Computed values

Calculations on D022 titanium trialuminide (+1.5% (001) biaxial strain) with MACE-MPA-0 (machine-learned potential) yield a volume per atom of 15.9 Å^3/atom.
With SevenNet-l3i5 (machine-learned potential), we obtain for cubic hafnium(II) hydride a volume per atom of 8.8 Å^3/atom. Experiment gives HfH2 (I4/mmm) a volume of 8.79 Å³/atom (diffraction).
With PBE, we obtain for Li₄NCl (space group R3̄m) (-1% (0001) biaxial strain) a volume per atom of 12.6 Å^3/atom.
With PBEsol, we obtain for Sc₂BiFeO₆ (space group R3) (+4.5% (112̄0) biaxial strain) a volume per atom of 12.7 Å^3/atom.